Ba2Cu3O4Cl2 (I4/mmm) / MS2 / compressional wave velocity v<sub>p</sub>: 4.42 km s⁻¹ / v<sub>T</sub>: 2.38 km s⁻¹ / Debye temperature (Θ<sub>D</sub>): 272 K
orthorhombic LuFeO3 (Pnma) / HSE06+D3 / heat of formation: -2.79 eV per atom
perovskite rubidium manganese trifluoride (Pm-3m, No. 221) / DFT (r2SCAN) / heat of formation: -3.00 eV per atom
C14 Laves phase NbFe<sub>2</sub> / vdW-DF2 / total magnetic moment per atom: 0.34 Bohr magnetons per atom
barium zinc pyrophosphate (BaZnP<sub>2</sub>O<sub>7</sub>) (P-1, No. 2) / DFT-PBE / heat of formation: -2.38 eV per atom
rock-salt YbS (Fm-3m) / HSEsol / theoretical direct gap E<sub>g</sub>^dir: 1.00 eV
GdPt (Pnma, No. 62) / rVV10 / heat of formation: -1.25 eV per atom; vs measured: formation enthalpy = -218.6 kJ/mol (powder, direct synthesis calorimetry)
ilmenite FeTiO3 (R-3), on the r2SCAN+U structure / r²SCAN+U with independent particles and HSE06's gap, where absorption reaches 1 per μm (remark: by direct transitions alone, 0.07 eV above the indirect gap) / theoretical optical band gap energy: 2.57 eV